First-principles data

Crystal, Symmetry, Case, experiment, Functional, Remark, Result
C36 Laves phase Co2Ti, -, uniaxial strain ∥ [0001]: +2%, -, PBEsol, -, mean transverse strain -0.486 %
Ba2LuNbO6, Fm-3m, -, -, PBE, -, bulk modulus 142 GPa
Cu2IrGa, Fm-3m, -, -, PET-OMat-S (machine-learned potential), -, lowest optical phonon at the zone centre (negative if imaginary) 119.2 cm⁻¹
tetragonal VZrN2, "P4/mmm, tetragonal", -, -, LDA, doubtful, volume 10.2 Å³ per atom
hexagonal MnTe, "P6_3/mmc, hexagonal", -, "MnTe (F-43m): bulk modulus 37 GPa (film, from Brillouin-scattering elastic constants)", PBEsol, -, bulk modulus 38 GPa
Ti2SiGe3, C2221, -, -, r2SCAN, -, formation energy -0.42 eV per atom
rhombohedral ordered Ta0.8Nb0.2C, "R-3m, rhombohedral", -, -, PW91, -, density of states within about 0.2 eV of the Fermi level 0.354 states/eV per atom
hexagonal Zn2CdO3, "P6_3mc, hexagonal", -, -, PBE, -, formation energy -1.25 eV per atom